[WC] Mg3V2O8 (space group R-3m) (remark: doubtful: it includes the strain energy of another functional's geometry): heat of formation = -2.52 eV atom⁻¹
[HSE] LaAuBi2 (space group P4/nmm), Ag substituting for Au, 1 in 8: energy of substitution = 0.09 eV
[r²SCAN] LaAl2Ge2 (space group P-3m1): cell parameter a = 4.271 angstrom, lattice parameter c = 7.081 angstrom; vs observed: a = 4.297, c = 7.013 Å (diffraction)
[r²SCAN] Sc₄Rh₂PtGa (space group R3̄m), V(Ga)⁰, pure-element reservoirs, 32-atom supercell: formation energy = 1.32 eV
[HSE] zircon-type ScVO₄: cell parameter a = 6.775 angstrom, lattice parameter c = 6.098 angstrom, ρ_calc = 3.794 g/cc, average nearest-neighbour interatomic distance = 1.764 angstrom, smallest interatomic separation = 1.690 angstrom; vs observed: a = 6.779, c = 6.135 Å (zircon, 300 K, neutron powder diffraction), density = 3600 kg/m³, or 3.6 g/cm³
[r²SCAN] CuAgB2C8N8 (space group F-43m): median optical transition energy E_med = 7.925 eV
[PET-OMat-S (machine-learned potential)] Sc₆C₂Bi₃ (101) (space group I4/mmm), 13.0 Å thick film: γ_surf = 0.81 J m-2
[GGA-PBEsol] perovskite CrMn₂SbO₆, V(Mn)⁰, 40-atom supercell (remark: not the ground state): net spin magnetization integrated over the cell = 45 μ_B, largest atomic spin magnetic moment = 4.191 μ_B
[WC] HfGeO₄ (100) (space group P4̄2₁m), 9.2 Å thick film: calculated lowest direct band-gap energy E_dir = 3.081 eV
[HSE] In₄N₃P (space group P3m1), V(In)⁰ (site 2 of 4), 32-atom supercell: density of states within about 0.4 eV of the Fermi energy = 0.207 states/eV per atom
[HSE] In₂Te₃ (space group Cm), Sb(Te) (3-fold site), 1 out of 21: calculated energy of the lowest unoccupied state relative to the highest occupied state = 0.000 eV
[PET-MAD-S 1.6 (machine-learned potential)] AgCu₉ (space group P4/m), V(Cu)⁰ (next to 12 Cu), Cu-rich case, periodic cell with 30 atoms: formation energy = 1.28 eV
[BLYP] paramelaconite (Cu₄O₃): density of states within about 0.4 eV of the Fermi energy = 0.420 states/eV per atom, spin polarization P close to the Fermi level = 7.90 %, largest atomic spin magnetic moment = 0.299 μ_B; vs observed: ordered moment = 0.46 μB (single crystal, for Cu, single-crystal neutron diffraction)
[TM] In₂Al₃P₂As₃ (100) (space group C2), 13.6 Å thick film: conduction band minimum below the vacuum level = 3.43 eV
[GGA-PBEsol] TiMnIrGe (space group F-43m), (110) surface, 8.4 Å film: average nearest-neighbour interatomic distance = 2.515 angstrom, slab thickness between the outermost nuclei = 6.708 angstrom, smallest interatomic separation = 2.487 angstrom
[HSE] ordered GaAs₀.₆₂₅Sb₀.₃₇₅ (space group P4̄), Sb(As)⁰ (site 1 of 4), pure-element reservoirs, 32-atom supercell (remark: doubtful: it includes the strain energy of another functional's geometry): formation energy = 0.57 eV
[r²SCAN] NaCl-type SnSe, P(Se), 1 out of 16 (remark: doubtful): energy of substitution = 1.06 eV
[HSE] SrLaAg₂Ge₂ (112̄0) (space group P3̄m1), 9.1 Å thick film (remark: doubtful: it includes the strain energy of another functional's geometry): γ_surf = 1.01 J m-2
[Hartree-Fock] K4Hf5O12 (space group P-3m1), neutral K vacancy (site 2 of 2), 42-atom cell: net spin magnetization integrated over the cell = 1 μ_B, largest atomic spin magnetic moment = 0.607 μ_B
[vdW-DF-cx] Ni₃Ge₂ (0001) (space group R3̄m), 12.2 Å thick film (remark: doubtful: it includes the strain energy of another functional's geometry): γ_surf = 1.70 J m-2
[HSE] K₂VCl₃F (010) (space group Immm), 9.8 Å thick film (remark: not the ground state): γ_surf = 0.25 J m-2
[LDA] alpha-RuP4 (space group P21/c), (010) surface, 7.0 Å film: work function φ = 5.32 eV
[vdW-DF3-opt2] LaYCu2O4 (space group P-3m1), (11-20) surface, 9.2 Å film (remark: doubtful: it includes the strain energy of another functional's geometry): γ_surf = 0.94 J m-2
[r²SCAN] Ag₅Cu₃ (space group R3m): cell parameter a = 2.812 angstrom, lattice parameter c = 53.44 angstrom, ρ_calc = 9.935 g/cc, average nearest-neighbour interatomic distance = 2.670 angstrom, smallest interatomic separation = 2.469 angstrom
[HSE] Y₃IrCuNiAl₃ (space group P6̄) (remark: doubtful: it includes the strain energy of another functional's geometry): ΔE_mix vs. P6̄2m Y₃IrNi₂Al₃ and P6̄2m Y₃IrCu₂Al₃ = -1.936 meV/atom
[MS1] MnB₂ (space group P6/mmm), Al(B), 1 out of 16: density of states within about 0.4 eV of the Fermi energy = 0.183 states/eV per atom, spin polarization P close to the Fermi level = 7.54 %, net spin magnetization integrated over the cell = 0.112 μ_B, largest atomic spin magnetic moment = 2.754 μ_B
[GGA-PBEsol] Ba₂Hf₃O₈ (space group C2/m): heat of formation = -3.46 eV atom⁻¹
[TM] Sr₄SnP (space group P4/mmm), Sn(P)⁰, 24-atom supercell: density of states within about 0.4 eV of the Fermi energy = 0.393 states/eV per atom
[HISS] CdI2 (space group R-3m), sheet, 4 layers: calculated electronic band gap = 3.71 eV; vs observed: bulk CdI2 (phase not stated): band gap = 3.5 eV
[r²SCAN] MgZnSn (space group Cmc21), Li substituting for Zn, 1 in 8: energy of substitution = -0.54 eV
[r²SCAN+rVV10+SOC] LaCuAuGe₂ (100) (space group I4̄m2), 10.7 Å thick film: work function φ = 4.05 eV
[r²SCAN] CoPtNi₂ (space group I4̄m2) (remark: doubtful): density of states within about 0.2 eV of the Fermi energy = 0.998 states/eV per atom, mean Fermi speed = 2.898 10⁵ m/s